- ScSb3Te6 [P21/c, No. 14]: r2SCAN+rVV10 volume 32.5 Å³ per atom
- TiFe2 [I4/mmm], j: 0.0, double counting: fixed, bands: pbesol, kelvin: 600: PBEsol+DMFT at 600 K with J = 0 eV and a fixed double counting magnetic ions' share of the states at the poorer edge of the gap by DMFT, taken as 0 if there is no gap or a wide band sets it 0.00 %
- ZnWN2 [P63mc, No. 186]: DFT (r2SCAN) formation energy -0.44 eV per atom
- ZnMnCrTe3 [P4mm, No. 99]: r2SCAN+rVV10 largest atomic moment 4.11 μB, magnetisation 0.00 T, size of the spin polarisation at Fermi level 0.00 %, lead of parallel spins over the best other order -184 meV per magnetic atom
- CsSnI3 [Pnma]: DFT (r2SCAN) density 4.44 g/cm³, energy above competing phases 6 meV/atom, cohesive energy 2.61 eV/atom
- VMn2Co3B3 [Pmma, No. 51]: DFT (r2SCAN) energy above competing phases 39 meV/atom, states at Fermi level 0.38 per eV per atom
- TaFe3Ru4 [P-6m2], double counting: fixed, bands: r2scan, kelvin: 600: r2SCAN+DMFT at 600 K with a fixed double counting, paramagnetic paramagnet's gap by DMFT 0.0 eV, paramagnet's largest lasting local moment along one axis by DMFT 0.70 μB, largest instantaneous local moment along one axis by DMFT 2.00 μB
- ZrO2 [I4/m, No. 87]: hybrid DFT (HSE06) calculated least direct gap 5.89 eV, calculated band gap with spin-orbit coupling 5.85 eV; vs measured: ZrO2 (monoclinic, P21/c): smallest direct gap = 5.3 eV (electron energy loss spectroscopy); ZrO2 (phase not stated): band gap = 5.8 eV
- LuTi3Nb2Mn12 [Cm, No. 8]: DFT (r2SCAN) formation energy -0.04 eV per atom
- Cu6Sn [R-3m, No. 166]: DFT (r2SCAN) volume 13.3 Å³ per atom
- Fe3PtN [Pm-3m]: DFT (r2SCAN) density 10.99 g/cm³, energy above competing phases -8 meV/atom, cohesive energy 5.11 eV/atom, states at Fermi level 0.66 per eV per atom
- NiO [P63/mmc, No. 194]: r2SCAN+U+rVV10 volume 9.2 Å³ per atom; vs measured: NiO (Fm-3m): volume = 9.12 Å³/atom (diffraction)
- Re2RuZn2P3 [Pmc21]: r2SCAN+rVV10 magnetic moment 0.00 μB per atom
- BiTeS4 [P-1]: r2SCAN+rVV10 formation energy -0.13 eV per atom
- As4Te4(11-1) slab [P21/c, No. 14]: r2SCAN+rVV10 surface energy 0.24 J/m²
- Y4TiSb5 [I4/m, No. 87]: r2SCAN+rVV10 density 5.98 g/cm³, energy above competing phases 84 meV/atom, cohesive energy 4.78 eV/atom, states at Fermi level 0.26 per eV per atom
- AlZrMoS5 [R3m, No. 160]: r2SCAN+rVV10 density 3.98 g/cm³, energy above competing phases 40 meV/atom, cohesive energy 5.21 eV/atom, states at Fermi level 0.30 per eV per atom
- CaMn2F6 [Immm, No. 71]: r2SCAN+U largest atomic moment 4.40 μB, magnetisation 0.00 T, lead of parallel spins over the best other order -6 meV per magnetic atom
- Zn2CoO4 [I-42d]: r2SCAN+U magnetic moment 0.00 μB per atom
- MnFe5Ge2 [I4/mmm]: DFT (r2SCAN) largest atomic moment 2.81 μB, magnetisation 1.78 T, size of the spin polarisation at Fermi level 27 %, lead of parallel spins over the best other order 71.8 meV per magnetic atom
- RaAg2Au4 [P-1, No. 2]: DFT (r2SCAN) magnetic moment 0.00 μB per atom
- Ba2La2NbAs5 [P21/m, No. 11]: DFT (r2SCAN) volume 30.4 Å³ per atom
- Mo11Si5 [Fmm2, No. 42], spin-restricted: DFT (r2SCAN) formation energy -0.27 eV per atom
- YbBr2 [P-3m1, No. 164]: r2SCAN+rVV10 volume 31.4 Å³ per atom; vs measured: YbBr2 (Pnnm): volume = 33.46 Å³/atom (diffraction)